Computed values

| formula | symmetry | system | theory | remark | result | measured |
|---|---|---|---|---|---|---|
| IBr | Cmcm | on the lattice of ICl | RS-DDH+SOC | - | calculated band gap 2.80 eV | - |
| B19 IrW | - | +0.8% biaxial strain in the (001) plane | r2SCAN+SOC | - | mean atomic volume 15.0 Å³ per atom | unstrained IrW (Pmma): volume = 14.78 Å³/atom (diffraction) |
| K2RbF3 | Immm | - | r2SCAN-L | doubtful | hole conductivity effective mass (directional harmonic mean) 4.919 m_0 | - |
| HgPd2Cu3 | P-3m1 | - | TM | - | DOS within ~0.4 eV of EF 0.352 states/eV per atom | - |
| BeMgZn2Te4 | P-42m | - | PBEsol | - | vL (polycrystal) 3.911 km/s; aggregate shear-wave velocity VS 2.076 km/s; θD from elastic constants 228.4 K | - |
| NaLaSrSSe2 | Cmcm | - | PBEsol | - | softest optical mode frequency at q = 0 (negative if unstable) 35.45 1/cm; relative permittivity εr (electronic contribution, averaged over directions) 6.243; static refractive index n(0) averaged over directions 2.499 | - |
| Ga6Sb3SeS2 | C2/m | - | HISS | - | calculated band gap 0.00 eV | - |
| Cd2Cs2F4BrCl | I4mm | - | SevenNet-0 (machine-learned potential) | - | enthalpy of formation -2.08 eV atom⁻¹ | - |
| PbMg3Se4 | I-42m | - | LDA | - | relative permittivity εr (electronic contribution, averaged over directions) 5.849; static refractive index n(0) averaged over directions 2.418; optical anisotropy Δn (ne − no) -0.072 | - |
| Bi2CsF7 | Cmmm | +1.5% uniaxial strain along [001], other dimensions held | r2SCAN | without LO-TO splitting | maximum zone-center phonon frequency (no LO-TO splitting) 450 1/cm | - |
| Zn6GeO8 | Fm-3m | - | MACE-MPA-0 (machine-learned potential) | - | compression modulus 150 GPa | - |
| Ti2HfS6 | P-31m | - | HSE06+D3(BJ) | - | mean atomic volume 19.0 Å³ per atom | - |
| Cs5HBr4 | C2/m | - | PBEsol | - | mean atomic volume 43.7 Å³ per atom | - |
| Ag8SeF6 | R-3 | - | PBEsol | without LO-TO splitting | maximum zone-center phonon frequency (no LO-TO splitting) 312 1/cm | - |
| NaF2 | C2/m | - | PBEsol | - | εs 12.8 | - |
| AgCuPbGeS3Se | P1 | - | PBEsol | - | mean atomic volume 22.0 Å³ per atom | - |
| α-CdSO4 | - | at 4 GPa | PBEsol | - | calculated band gap 3.41 eV | - |
| LiRbBr2 | Immm | - | DD-RSH-CAM | - | calculated band gap 7.40 eV | - |
| SrH2GeO2BrCl | Cm | - | r2SCAN | - | mean bond length between the Ge site and its 3 nearest neighbours 2.083 Å | - |
| HfZnNiAl | P63mc | - | PBEsol | - | mean atomic volume 14.9 Å³ per atom | - |
| Zn2MgO3 | P31m | - | PET-OMAD-S (machine-learned potential) | - | mean atomic volume 11.8 Å³ per atom | - |
| RbCrTe2 | R3m | - | PBEsol | - | mean atomic volume 29.6 Å³ per atom | - |
| half-Heusler PtTiGe | - | -1% uniaxial strain along [111] | HSE06 | - | calculated band gap 1.58 eV | - |
| Pt5PdNb2 | C222 | - | PBEsol | - | mean atomic volume 15.3 Å³ per atom | - |